Q: What does r2SCAN give for KSc20As16Te8 (No. 164)?
A: The net spin moment is 0.00 μ_B/atom.

Task: estimate the r²SCAN+D4 result for TiSeS (P-3m1).
Answer: net spin moment 0.00 μ_B/atom

Q: What does r2SCAN give for BaZrP2 (No. 194)?
A: The net spin moment is 0.00 μ_B/atom.

Q: What does r²SCAN+rVV10 give for HgBeTe2 (P-42c)?
A: The net spin moment is 0.00 μ_B/atom.

Task: estimate the r²SCAN+rVV10 result for Ag2BeSiSe2S2 (Pc).
Answer: net spin moment 0.00 μ_B/atom

As measured, Pd2MnSn (Fm-3m) has a saturation moment per atom of 1.058 μB (saturation magnetisation).
Q: What does r2SCAN give for Heusler Pd2MnSn?
A: The net spin moment is 1.09 μ_B/atom.

Task: estimate the HSE06 result for xenotime-type lutetium arsenate.
Answer: net spin moment 0.00 μ_B/atom

Q: What does HSE06 give for pyrochlore neodymium dititanate (remark: 4f moments left out)?
A: The net spin moment is 0.00 μ_B/atom.

Task: estimate the r2SCAN result for Zr2Ni2H5 (Amm2).
Answer: net spin moment 0.00 μ_B/atom

Q: What does r2SCAN give for Ni26Rh2Pt49Cd (No. 143)?
A: The net spin moment is 0.01 μ_B/atom.

Q: What does r²SCAN+rVV10 give for Sr3Zn2As2S2 (No. 166)?
A: The net spin moment is 0.00 μ_B/atom.

Task: estimate the r2SCAN result for Ca4SnSiO4 (No. 31).
Answer: net spin moment 0.00 μ_B/atom